Simulation summary

[r2SCAN] ZnSb2O5 (space group No. 61): ΔHf = -1.5 eV/atom
[HSE06] BBO (BaB2O4) (space group No. 161): theoretical band gap Eg = 6.6 eV; vs measured: optical gap 6.43 eV